First-principles data

| Crystal | Symmetry | Case | Functional | Remark | Result | experimental value |
|---|---|---|---|---|---|---|
| tetragonal FeAu3 | I4/mmm | - | EAM (force field) | without LO-TO splitting | highest Γ-point phonon frequency 179 cm^-1 | - |
| orthorhombic RbCsAuBi | Ama2 | - | r2SCAN+D3(BJ)-ATM | - | lowest zone-center optical phonon frequency (negative if imaginary) 26.05 cm^-1 | - |
| trigonal GaAl3As2Sb2 | P3m1 | under +2.25% shear between [0001] and [11-20] | HSE06 | - | calculated direct band gap 0.411 eV; energy relative to the unstrained structure 1.263 meV/atom; tangential stress 0.690 GPa | - |
| tetragonal CrMoIr8 | P4/m | - | BEEF-vdW | - | electronic DOS in a window of about ±0.2 eV centered on the Fermi energy 0.934 states/eV per atom; spin polarization near EF 7.62 %; largest atomic spin magnetic moment 1.805 Bohr magnetons | - |
| hexagonal ScTa2Zn6 | P6/mmm | - | PBEsol | - | stiffness matrix element C33 230.6 GPa; stiffness matrix element C44 87.90 GPa; VRH Poisson's ratio 0.236; polycrystalline P-wave velocity 5.089 km s⁻¹; S-wave velocity of the polycrystalline material 2.991 km s⁻¹; Debye temperature from elastic constants 398.0 K | - |
| rhombohedral Hg4Cd3Se2Te5 | R3m | - | PET-OMat-S (machine-learned potential) | without LO-TO splitting | highest Γ-point phonon frequency 168 cm^-1 | - |
| cubic HfNH | F-43m | - | PET-OMAD-S (machine-learned potential) | without LO-TO splitting | highest Γ-point phonon frequency 1197 cm^-1 | - |
| monoclinic KRbLaYTe2S2 | P2/m | - | MACE-MPA-0 (machine-learned potential) | - | ΔHf -1.64 eV/atom | - |
| cubic Ag2P | Fm-3m | - | r2SCAN+SOC | - | electronic DOS in a window of about ±0.4 eV centered on the Fermi energy 0.428 states/eV per atom | - |
| rhombohedral hafnium disulfide (HfS2) | R-3m | uniaxially strained by -1% along [0001] | LDA | - | calculated band-gap energy 0.49 eV | unstrained HfS2 (P-3m1): band gap 1.96 eV (indirect) |
| orthorhombic Mg2Cd2HgTe5 | Imm2 | - | LDA | doubtful: it includes the strain energy of another functional's geometry | ΔHf -0.49 eV/atom | - |
| C54 RuAl2 | - | - | r2SCAN | - | Debye temperature from elastic constants 593.7 K | Debye temperature 520 K (orthorhombic TiSi2 type, ceramic, from elastic constants, ultrasonic pulse echo) |